{"formula": "tetragonal WMoO₆", "sg": "No. 99", "xc": "DFT (PBEsol)", "cell length a [Å]": 5.284, "lattice parameter c [Å]": 3.987}
{"formula": "monoclinic In₄GaSb₅", "sg": "No. 8", "xc": "DFT (PBE)", "cell length a [Å]": 15.35, "b lattice parameter [Å]": 4.647, "lattice parameter c [Å]": 11.34, "mass per unit volume [g/cc]": 5.374, "average nearest-neighbor distance [Å]": 2.803, "β (conventional cell) [deg]": 119.6}
{"formula": "cubic LuIn₃", "sg": "No. 221", "case": "substitutional Sc on the Lu site, sublattice concentration 1/8", "xc": "DFT (PBEsol)", "cell length a [Å]": 4.512, "average of the 12 shortest interatomic distances from the doping site [Å]": 3.168, "relative variation of the volume per atom [%]": -0.547}
{"formula": "fcc copper", "xc": "DFT (PBEsol)", "cell length a [Å]": 3.562, "measured": "a = 3.61 Å (fcc, 298 K)"}
{"formula": "orthorhombic Sn₃GeO₈", "sg": "No. 47", "case": "substitutional Ga on the Sn site (site 1 of 3), sublattice concentration 1/6", "xc": "DFT (PBEsol)", "cell length a [Å]": 3.118, "b lattice parameter [Å]": 6.582, "lattice parameter c [Å]": 6.633, "average of the 6 shortest interatomic distances from the doping site [Å]": 2.019, "relative variation of the volume per atom [%]": -1.756}
{"formula": "trigonal Al₃AsSb₂", "sg": "No. 156", "xc": "r2SCAN meta-GGA", "cell length a [Å]": 4.240, "lattice parameter c [Å]": 21.00}
{"formula": "cubic Mg₃ZnO₄", "sg": "No. 221", "case": "substitutional Bi on the Mg site, x_Bi = 16.7%", "xc": "r2SCAN meta-GGA", "cell length a [Å]": 4.422, "average of the 6 shortest interatomic distances from the doping site [Å]": 2.352, "relative variation of the volume per atom [%]": 14.86}
{"formula": "In2MnFeO6", "sg": "P-6m2", "case": "Sn substituting for In, 1 in 6", "xc": "DFT (PBE)", "remark": "not the ground state", "cell length a [Å]": 3.380, "lattice parameter c [Å]": 12.27, "average of the 6 shortest interatomic distances from the doping site [Å]": 2.132, "relative variation of the volume per atom [%]": 0.218}
{"formula": "TiPBr", "sg": "Pmmn", "case": "Sn substituting for Ti, 1 in 8", "xc": "PBE+D3(BJ)", "cell length a [Å]": 3.560, "b lattice parameter [Å]": 4.894, "average of the 6 shortest interatomic distances from the doping site [Å]": 2.629}
{"formula": "rhombohedral ZnSiCS", "sg": "No. 160", "case": "substitutional As on the C site, sublattice concentration 1/7", "xc": "DFT (PBE)", "cell length a [Å]": 3.559, "lattice parameter c [Å]": 20.00, "mean nearest-neighbor distance dNN of the dopant site [Å]": 2.291, "relative variation of the volume per atom [%]": 10.01}
{"formula": "Ga6P5As", "sg": "R3", "case": "Si substituting for Ga (site 3 of 4), 1 in 12", "xc": "DFT (PBE)", "cell length a [Å]": 6.785, "lattice parameter c [Å]": 19.14, "average of the 4 shortest interatomic distances from the doping site [Å]": 2.299, "relative variation of the volume per atom [%]": -0.384}
{"formula": "hcp magnesium metal", "xc": "DFT (PBEsol)", "cell length a [Å]": 3.169, "lattice parameter c [Å]": 5.171, "measured": "a = 3.209, c = 5.211 Å (hcp, 298 K, average of several determinations)"}
{"formula": "L11 CoPt", "case": "substitutional Zn on the Co site, x_Zn = 25%", "xc": "DFT (PBEsol)", "cell length a [Å]": 2.683, "average of the 12 shortest interatomic distances from the doping site [Å]": 2.661, "relative variation of the volume per atom [%]": 1.965}
{"formula": "tetragonal SrYCoO₄", "sg": "No. 107", "xc": "DFT (PBEsol)", "cell length a [Å]": 3.698, "lattice parameter c [Å]": 11.87, "mass per unit volume [g/cc]": 6.129, "average nearest-neighbor distance [Å]": 2.020, "shortest interatomic distance d_min [Å]": 1.867}
{"formula": "rhombohedral ZnHfO₃", "sg": "No. 161", "xc": "DFT (PBEsol)", "cell length a [Å]": 5.264, "lattice parameter c [Å]": 14.27, "mass per unit volume [g/cc]": 8.492, "average nearest-neighbor distance [Å]": 2.003, "mean interatomic distance between hafnium and its 6 nearest neighbouring atoms [Å]": 2.079}
{"formula": "trigonal CrMoN₂", "sg": "No. 156", "case": "substitutional C on the N site (site 1 of 4), x_C = 25%", "xc": "DFT (PBE)", "remark": "doubtful", "cell length a [Å]": 2.790, "lattice parameter c [Å]": 10.89, "average of the 6 shortest interatomic distances from the doping site [Å]": 2.056, "relative variation of the volume per atom [%]": 0.534}
{"formula": "Ga₂SeS", "case": "free-standing 2D crystal", "xc": "DFT (PBEsol)", "cell length a [Å]": 3.670, "average nearest-neighbor distance [Å]": 2.408, "thickness between the outermost atoms [Å]": 4.729, "mean interatomic distance between sulfur and its 3 nearest neighbouring atoms [Å]": 2.370}
{"formula": "α-quartz germanium oxide", "case": "substitutional In on the Ge site, sublattice concentration 1/9", "xc": "DFT (PBEsol)", "cell length a [Å]": 5.136, "lattice parameter c [Å]": 5.694, "average of the 4 shortest interatomic distances from the doping site [Å]": 2.035, "relative variation of the volume per atom [%]": 3.320}
{"formula": "rhombohedral Mg₄ZnO₅", "sg": "No. 166", "case": "substitutional Ga on the Zn site, sublattice concentration 1/4", "xc": "DFT (PBEsol)", "cell length a [Å]": 3.000, "lattice parameter c [Å]": 36.72, "average of the 6 shortest interatomic distances from the doping site [Å]": 2.139, "relative variation of the volume per atom [%]": 1.313}
{"formula": "monoclinic Mg₅ZnO₆", "sg": "No. 12", "xc": "DFT (PBE)", "cell length a [Å]": 15.66, "b lattice parameter [Å]": 3.016, "lattice parameter c [Å]": 5.219}
{"formula": "arsenolamprite (arsenic)", "xc": "PBE+D3(BJ)", "cell length a [Å]": 3.751, "b lattice parameter [Å]": 10.83, "lattice parameter c [Å]": 4.274, "mass per unit volume [g/cc]": 5.730, "average nearest-neighbor distance [Å]": 2.490, "mean spacing of neighbouring layers [Å]": 5.417, "measured": "a = 3.64, b = 11.09, c = 4.46 Å (orthorhombic black-phosphorus type, X-ray diffraction, on the paper's own axes), density = 5.577 g/cm³ (arsenolamprite (orthorhombic, black phosphorus type), calculated from X-ray cell, natural mineral)"}
{"formula": "RbYS2", "sg": "R-3m", "xc": "r2SCAN meta-GGA", "cell length a [Å]": 4.066, "lattice parameter c [Å]": 22.96, "mass per unit volume [g/cc]": 3.614, "average nearest-neighbor distance [Å]": 2.910, "shortest interatomic distance d_min [Å]": 2.772, "measured": "a = 4.044, c = 22.827 Å (302 K, diffraction)"}
{"formula": "Pt8GeSi3", "sg": "C2/m", "xc": "r2SCAN meta-GGA", "cell length a [Å]": 8.240, "b lattice parameter [Å]": 11.18, "lattice parameter c [Å]": 4.120}
{"formula": "Cu3Au-type HfRh₃", "case": "substitutional Zr on the Hf site, sublattice concentration 1/8", "xc": "r2SCAN meta-GGA", "cell length a [Å]": 3.915, "average of the 12 shortest interatomic distances from the doping site [Å]": 2.779, "relative variation of the volume per atom [%]": 0.187}
{"formula": "orthorhombic TiNbSi₂", "sg": "No. 71", "case": "substitutional Hf on the Nb site, sublattice concentration 1/8", "xc": "DFT (PBE)", "cell length a [Å]": 3.597, "b lattice parameter [Å]": 4.555, "lattice parameter c [Å]": 7.530, "average of the 12 shortest interatomic distances from the doping site [Å]": 2.864, "relative variation of the volume per atom [%]": 0.801}
{"formula": "barringerite (diiron phosphide)", "xc": "DFT (PBE)", "cell length a [Å]": 5.804, "lattice parameter c [Å]": 3.428, "mass per unit volume [g/cc]": 7.107, "average nearest-neighbor distance [Å]": 2.261, "mean interatomic distance between phosphorus and its 9 nearest neighbouring atoms [Å]": 2.346, "measured": "a = 5.864, c = 3.456 Å (Fe2P type), density = 6.8 g/cm³ (hexagonal, 298 K)"}
{"formula": "tetragonal CdZnIn₄O₈", "sg": "No. 119", "xc": "r2SCAN meta-GGA", "cell length a [Å]": 6.429, "lattice parameter c [Å]": 9.090}
{"formula": "trigonal Cd₂ZnCl₆", "sg": "No. 164", "case": "substitutional Ga on the Cd site, x_Ga = 25%", "xc": "r2SCAN+D3(BJ)", "cell length a [Å]": 3.710, "lattice parameter c [Å]": 17.52, "average of the 6 shortest interatomic distances from the doping site [Å]": 2.590, "relative variation of the volume per atom [%]": -0.715}
{"formula": "monoclinic HfTiIr₂Si₄", "sg": "No. 6", "case": "substitutional Pd on the Ir site (site 1 of 2), sublattice concentration 1/8", "xc": "DFT (PBEsol)", "cell length a [Å]": 4.705, "b lattice parameter [Å]": 3.850, "lattice parameter c [Å]": 6.434, "average of the 7 shortest interatomic distances from the doping site [Å]": 2.671, "relative variation of the volume per atom [%]": 0.443}
{"formula": "orthorhombic FeCoPtNi", "sg": "No. 47", "xc": "DFT (PBEsol)", "cell length a [Å]": 3.583, "b lattice parameter [Å]": 3.608, "lattice parameter c [Å]": 3.685}
{"formula": "monoclinic ScInN₂", "sg": "No. 5", "xc": "DFT (PBE)", "cell length a [Å]": 5.670, "b lattice parameter [Å]": 9.761, "lattice parameter c [Å]": 5.671, "mass per unit volume [g/cc]": 6.329, "average nearest-neighbor distance [Å]": 2.267, "β (conventional cell) [deg]": 109.6}
{"formula": "monoclinic Hf₂ZrTi₂N₅", "sg": "No. 12", "case": "substitutional Mo on the Ti site, sublattice concentration 1/6", "xc": "r2SCAN meta-GGA", "cell length a [Å]": 9.924, "b lattice parameter [Å]": 4.445, "lattice parameter c [Å]": 7.016, "average of the 6 shortest interatomic distances from the doping site [Å]": 2.283, "relative variation of the volume per atom [%]": 0.279}